Calculated properties

[BEEF-vdW] Zr2FeIn, (110) thin film, about 9 Å thick (on the ordered crystal's own axes), with Ga for the outermost In: calculated band gap = 0.00 eV
[r²SCAN] Y2Pd4ZnSi3 in P-4m2: mean density of states in a window of roughly ±0.4 eV centred on EF = 0.486 states/eV per atom
[r²SCAN] Cs3RbSn4Bi4 in Cm: formation energy from the elements = -0.36 eV/atom
[r2SCAN+SOC] Au3Ag2Bi3 in P6_3/mcm, substitutional zinc impurity at the silver site (Zn_Ag), 1 in 8: mean density of states in a window of roughly ±0.4 eV centred on EF = 0.377 states/eV per atom
[LDA] BeZnS2 (010) in Pmc2_1, 12.5 Å film: calculated band gap = 2.90 eV
[SevenNet-0 (machine-learned potential)] Ti6Al2O in P-3m1: formation energy from the elements = -0.83 eV/atom
[PET-OMat-S (machine-learned potential)] InGa5P6 in Pmm2, neutral phosphorus vacancy defect (v_P) (site 2 of 4), 24-atom cell, from the pure elements: defect formation enthalpy ΔHf = 3.06 eV
[HSE06] Gd12AsO17 in P31m: calculated maximum gap around the Fermi energy = 2.202 eV, calculated energy of the lowest unoccupied state relative to the highest occupied state = 1.075 eV, largest atomic spin magnetic moment = 6.963 μB
[GAM] Sc4PdZnGa2 in R-3m: mean density of states in a window of roughly ±0.2 eV centred on EF = 0.639 states/eV per atom
[r²SCAN] KBS2 in R-3c, (11-20) surface, 7.8 Å film: ionisation energy = 4.42 eV
[HSE06] Ga2Te3 in Cm, neutral gallium vacancy defect (v_Ga), 35-atom cell: calculated maximum gap around the Fermi energy = 1.081 eV, calculated energy of the lowest unoccupied state relative to the highest occupied state = 0.000 eV; vs experimental value: undoped Ga2Te3 (defect zincblende, F-43m): band gap 1.35 eV
[PET-OMAD-S (machine-learned potential)] Mg2In9Sn in P4/mmm, substitutional copper impurity at the magnesium site (Cu_Mg), 1 in 4: substitution energy E_sub = 0.70 eV
[PBEsol] Ba7SrGe4As8 in P1: strong-absorption onset (α = 10 μm⁻¹) = 1.244 eV, reflectivity at 589 nm = 40.12 %, refractive index at 589 nm = 3.569, imaginary refractive index (589 nm) = 1.723, refractive index at 193 nm = 1.211, imaginary refractive index (193 nm) = 1.986
[PET-OMat-S (machine-learned potential)] V3C in Pmmn: minimum optical phonon frequency ω_min at the Γ point (imaginary modes negative) = 109.4 cm⁻¹
[r²SCAN] Cs2MgI4 (100) in I4/mmm, 11.6 Å film: surface energy γ = 0.12 J/m^2
[r²SCAN] PtNi2 in Cmcm: magnetic moment per atom = 0.66 μB per atom
[HSE06] MgInGaO4 in Imma, substitutional silicon impurity at the indium site (Si_In), 1 in 4: calculated maximum gap around the Fermi energy = 3.359 eV, calculated energy of the lowest unoccupied state relative to the highest occupied state = 0.000 eV
[SevenNet-0 (machine-learned potential)] rhombohedral La2CoMnO6 (11-20), 8.2 Å film: surface energy γ = 0.79 J/m^2
[BEEF-vdW] VPd in P4/nmm, (001) surface, 11.9 Å film: workfunction = 5.00 eV
[MACE-MPA-0 (machine-learned potential)] Ta2PtPd4 in C2/m: formation energy from the elements = -0.50 eV/atom
[r²SCAN] PtNi2Cu3 in R-3m, (0001) surface, 6.3 Å film: calculated band gap = 0.00 eV
[HSE06] Sr2Au6Ge3 in P31m, neutral Sr vacancy, 33-atom cell: mean density of states in a window of roughly ±0.4 eV centred on EF = 0.348 states/eV per atom
[HISS] PtZn4Ag4 in Cm (remark: doubtful: the cells may differ in a second way, such as a distortion that only some of them made, so their differences needn't come from the stated change): mean density of states in a window of roughly ±0.4 eV centred on EF = 0.228 states/eV per atom
[LDA] ilmenite-type MgGeO3, substitutional zirconium impurity at the magnesium site (Zr_Mg), 1 in 8: calculated maximum gap around the Fermi energy = 2.109 eV, calculated energy of the lowest unoccupied state relative to the highest occupied state = 1.318 eV; vs experimental value: undoped MgGeO3 (Pbca): optical gap 5.68 eV (polycrystal, 295 K, diffuse reflectance)